Calculated properties

At the GGA-PBE level, Mg3Ag4In (R-3m) shows a N(E) within ~0.2 eV of EF of 0.253 states/eV per atom.
According to r²SCAN, a free-standing 2D crystal of VReSe2S2 (+0.5% in-plane uniaxial strain perpendicular to the shortest lattice vector) (remark: doubtful) has an ionization potential (IP) of 5.53 eV.
At the PET-OMat-S (machine-learned potential) level, LiYSi2O6 (P4/mmm) (at a pressure of 4 GPa) shows a single-crystal elastic constant C44 of 172.5 GPa.
At the GGA-PBEsol level, calcite LuBO3 (R-3c) (+2% biaxial strain in the (0001) plane) shows an electron effective mass m* of 0.44 m₀.
According to revPBE, ordered Ge0.5Si0.5O2 (Fmmm) (remark: doubtful) has a hole effective mass (harmonic mean over directions) of 1.602 m₀.
At the GGA-PBEsol level, L12 AlFe3 (Pm-3m) shows a calculated Eg of 0.00 eV. Measurements on AlFe3 (Fm-3m) find a band gap of 0 eV (metallic, no gap).
According to revPBE, BaPbZr2O6 (P4/mmm) (under uniaxial strain of -4.5% in the [110] direction, other dimensions fixed) has an electron effective mass m* of 0.49 m₀.
According to PET-OMAD-S (machine-learned potential), Ti2CN (R-3m) ((0001)-plane biaxial strain: +1%) has a V/N of 9.7 Å^3/atom.
According to DFT-LDA, Ge2SbAlTe5 (P3m1) (ordered P3m1 structure with 30% unlike-atom pairs) has a N(E) within ~0.4 eV of EF of 0.187 states/eV per atom.
According to GGA-PBEsol, Nb2CN (Imma) has a V/N of 10.8 Å^3/atom.
According to GW (G0W0 from PBE), Mg2SiO4 (I4/mmm) (at a pressure of 5 GPa) has a calculated minimum vertical band gap of 6.766 eV. Measurements on Mg2SiO4 (forsterite, Pnma) at ambient pressure find a band gap of 8.8 eV.
At the PBE+D3 level, LaIn3 (Pm-3m) shows a calculated Eg of 0.00 eV. Experiment gives LaIn3 (Pm-3m) a band gap of 0 eV (a metal, no gap).